DFT results

rock-salt lithium chloride [Fm-3m] was studied in r2SCAN, where its conduction-band effective mass equals 0.48 m₀.

Within WC, HfNiGe [F-43m] is found to have a conduction-band effective mass of 0.61 m₀.

LiYS2 [R-3m] (on the lattice of LiYSe2) was studied in WC, where its conduction-band effective mass equals 0.54 m₀.

Within AM05, half-Heusler ScNiSb (+0.5% biaxial strain in the (111) plane) is found to have a conduction-band effective mass of 0.86 m₀.

zinc-blende gallium monoarsenide [F-43m] was studied in LDA, where its conduction-band effective mass equals 0.03 m₀. In experiments on it, the electron mass is 0.07 m_e (band edge).

Within PBE, MgZnSe2 [R3m] is found to have a conduction-band effective mass of 0.13 m₀.

lithium nitrate [R-3c] was studied in PBEsol, where its conduction-band effective mass equals 3.69 m₀.

InGaN2 [P-4m2] was studied in PBE, where its conduction-band effective mass equals 0.05 m₀.

O3-sodium cobalt oxide (+0.5% biaxial strain in the (0001) plane) was studied in r2SCAN, where its conduction-band effective mass equals 1.19 m₀.

Within GFN1-xTB (tight binding), wurtzite GeC [P63mc] (at 4.5 GPa) is found to have a conduction-band effective mass of 0.37 m₀.

Within r2SCAN, half-Heusler TiNiSn [F-43m] (at 5 GPa) is found to have a conduction-band effective mass of 0.75 m₀. When TiNiSn (half-Heusler, F-43m) is measured, the electron mass is 1.9 m_e (polycrystal, 1.3e+19 carriers per cm³, 298 K, density-of-states, derived from Seebeck coefficient and carrier density, minor Ti6Sn5 and Sn phases, Seebeck and Hall).

CuAu-type InGaP2 (+2% biaxial strain in the (001) plane) was studied in rSCAN, where its conduction-band effective mass equals 0.10 m₀. In experiments on InGaP2 (alloy, F-43m), the electron mass is 0.092 m_e (film, optically detected cyclotron resonance).